Task: estimate the HSE06 result for a 2D sheet of monoclinic aluminium chloride in C2/m (thickness of 2 layers).
Answer: calculated band gap 6.8 eV

Task: estimate the HSE06 result for orthorhombic ordered W₀.₅Mo₀.₅Se₂ in Pmmn.
Answer: calculated band gap 1.3 eV
Experimentally, W0.5Mo0.5Se2 (monolayer, P63/mmc) has an optical gap of 1.65 eV (monolayer, 12 K, photoluminescence).

Task: estimate the HSE06@PBE result for a (0 1 0)-oriented surface of orthorhombic Ge₅Si in Imm2 (6.1 Å slab, dangling bonds saturated with H).
Answer: calculated band gap 1.9 eV

Q: What does HSE03 give for cubic indium(III) arsenide in Pa3̄?
A: The calculated band gap is 0.0 eV.
When InAs (phase not stated) is measured, the band gap is 0.36 eV (300 K, thermal band gap).

Task: estimate the GGA-PBE result for the (110) surface of TaCo2Al in P4/mmm (5.9 Å film).
Answer: calculated band gap 0.0 eV

Task: estimate the GGA-PBE result for monoclinic PtSnSSe₃ in Pm.
Answer: calculated band gap 0.2 eV

Q: What does revPBE+D3 give for a (1 0 0)-oriented surface of tetragonal In₂GaPAs₂ in I4̄m2 (4.2-Å-thick slab)?
A: The calculated band gap is 1.4 eV.

Q: What does HSE06@PBE give for a 2D sheet of rhombohedral BiSbTe₃ in R3m (thickness of 3 layers)?
A: The calculated band gap is 0.6 eV.

Q: What does HSE06@PBE give for a (100) slab of gallium aluminum arsenide (GaAl₂As₃) (around 10 Å thick, {110} surface in the parent cubic setting)?
A: The calculated band gap is 1.5 eV.

Task: estimate the HSE06 result for a (1 1 0)-oriented surface of titania (anatase) (6.7-Å-thick slab).
Answer: calculated band gap 3.7 eV
When bulk TiO2 (anatase, I41/amd) is measured, the band gap is 3.2 eV.

Task: estimate the GGA-PBE result for L10 GaTi in P4/mmm.
Answer: calculated band gap 0.0 eV

Q: What does AM05 give for the (11-20) surface of Cd2Hg2SeTe3 in P3m1 (11.3 Å film)?
A: The calculated band gap is 1.1 eV.

Q: What does r²SCAN give for orthorhombic cadmium scandium indium selenide (CdScInSe₄) in P222?
A: The calculated band gap is 1.6 eV.

Task: estimate the RPBE result for PdNiGe in P4/nmm.
Answer: calculated band gap 0.0 eV

Q: What does GGA-PBEsol give for a (1 0 0)-oriented surface of orthorhombic silicon carbide in Ama2 (8.6-Å-thick slab) (remark: doubtful: the gap is so narrow that the bands may be crossed or inverted)?
A: The calculated band gap is 0.0 eV.
As measured, bulk SiC (4H polytype, P63mc) has a band gap of 3.26 eV.

Q: What does r²SCAN give for a (0 0 1)-oriented surface of NaCl-type cesium iodide (7.8-Å-thick slab)?
A: The calculated band gap is 4.6 eV.
In experiments on bulk CsI (Pm-3m), the band gap is 6.4 eV.

Task: estimate the LDA result for monoclinic ordered Hf₀.₅Ti₀.₅ in C2.
Answer: calculated band gap 0.0 eV

Q: What does HSE06 give for monoclinic MoW₃S₆Se₂ in Cm?
A: The calculated band gap is 1.4 eV.

Q: What does revTPSS give for a (112̄0)-oriented surface of rhombohedral Zn₃Cd₂S₃Se₂ in R3m (6.0-Å-thick slab)?
A: The calculated band gap is 2.3 eV.

Task: estimate the GGA-PBEsol result for rhombohedral HgCaF₂I₂ in R3̄m.
Answer: calculated band gap 0.7 eV

Task: estimate the PBE+D3(BJ) result for a (112̄0)-oriented surface of trigonal Ga₂NAs in P3m1 (3.6-Å-thick slab).
Answer: calculated band gap 2.1 eV

Task: estimate the HSE06@PBE result for 1T-hafnium disulphide.
Answer: calculated band gap 1.8 eV
Experimentally, it has a band gap of 1.96 eV (1T octahedral layered).

Q: What does HSE06 give for rhombohedral cadmium hafnium chloride (CdHfCl₆) in R3?
A: The calculated band gap is 5.0 eV.

Q: What does LDA give for a (1 0 0)-oriented surface of tetragonal YAg₂ intermetallic in I4/mmm (3.6-Å-thick slab)?
A: The calculated band gap is 0.0 eV.